Calculated properties

gamma-trisilicon tetranitride / revTPSS / longitudinal elastic wave velocity 12.7 km s⁻¹ / shear sound velocity 7.99 km s⁻¹ / Debye characteristic temperature 1279 K; vs experiment: longitudinal speed of sound = 12.55 km/s (cubic spinel (gamma), ceramic, Brillouin scattering), transverse speed of sound = 7.84 km/s (cubic spinel (gamma), ceramic, Brillouin scattering); Si3N4 (amorphous): Debye temperature = 985 K
gadolinium ferrite (GdFeO3) in Pnma / optB88-vdW / stiffness matrix element C33 262 GPa / stiffness matrix element C44 79.6 GPa / stiffness matrix element C66 103 GPa
tetragonal terbium(III) phosphate / r2SCAN (remark: the highest polar mode's) / νTO(Γ) 1055 cm-1
Ca1 Mn2 O4 in Pbcm / BLYP / calculated band gap Eg 1.96 eV
cubic caesium tin chloride / r²SCANh / calculated band gap Eg 1.35 eV; vs experiment: band gap = 2.83 eV (cubic perovskite, powder, 300 K, UV-visible diffuse reflectance)
indium trichloride (InCl3) in C2/m / HSE06+D3 / calculated band gap Eg 5.00 eV
Cs1 Ge1 Se4 Sm1 in P212121 / PBEsol / heat of formation -1.16 eV atom⁻¹
tetragonal KN3 in I4/mcm / r2SCAN / average volume per atom 16.3 Å³/atom; vs experiment: volume = 16.62 Å³/atom (diffraction)
bcc elemental iron in Im-3m / rev-vdW-DF2 / longitudinal elastic wave velocity 6.31 km s⁻¹ / shear sound velocity 3.32 km s⁻¹ / Debye characteristic temperature 494 K; vs experiment: longitudinal speed of sound = 5.85 km/s (polycrystal, 293 K), transverse speed of sound = 3.23 km/s (293 K, isotropic solid), Debye temperature = 467 K (α, bcc)
BiMn2O5 in Pbam / HSE06 (remark: in its own antiferromagnetic order) / magnetic moment per atom 0.00 μ_B/atom
Bi12GeO20 in I23 / revPBE+D3 / bulk modulus 60 GPa; vs experiment: bulk modulus = 63.3 GPa
BaTiSi3O9 in P-6c2 / RPBE / calculated minimum direct band gap 3.06 eV